r²SCAN+U+rVV10 run on MnBr2 (R-3m) finished: net magnetic moment = 0.00 μB per atom
r²SCAN run on ScTiBe4 (P-3m1) finished: formation energy = -0.15 eV per atom
HSE run on RbNa₂AuS₂ (C2/c) finished: volume = 27.2 Å³ per atom
r²SCAN run on ThFe₃Ni₂ (P6/mmm) finished: volume = 14.8 Å³ per atom
r²SCAN+rVV10 run on Na₂PdCl₆ (sodium hexachloropalladate(IV)) (R3̄) finished: formation energy = -1.31 eV per atom
GGA-PBE run on NaTaN₂ (R3̄m) finished: formation energy = -0.90 eV per atom
RPBE against the same mixture run on eta-Nb₃Ni₂Si, compare: mixture finished: energy in RPBE above the mixture of its competing phases = 55 meV per atom
r²SCAN+rVV10 run on K₂YScSe₄ (R3̄m) finished: net magnetic moment = 0.00 μB per atom
r²SCAN run on Li₂TiN₂ (P3̄m1) finished: formation energy = -1.23 eV per atom
HSE run on RbNbF₆ (rubidium hexafluoroniobate) (Fm3̄m) finished: calculated band gap = 7.78 eV
HSE run on LiMgVO₄ (Cmcm) finished: calculated band gap = 5.04 eV [measured: band gap 3.43 eV (powder, UV-Vis diffuse reflectance)]
GGA-PBEsol run on rosiaite-type strontium metaantimonate finished: rise of pressure for each kelvin at fixed volume and 300 K by PBEsol = 1.51 MPa/K
r²SCAN+U+rVV10 run on RbBaMoSCl₄ (C2/m) finished: density = 3.84 g/cm³
GGA-PBE run on Cs₅Cu₂F₈ (Immm) finished: net magnetic moment = 0.07 μB per atom
r²SCAN+rVV10 run on MnBe₂P₂ (P4₂/nmc) finished: calculated band gap = 0.94 eV
HSEsol run on KNaAl2S4 (I-4) finished: formation energy = -1.37 eV per atom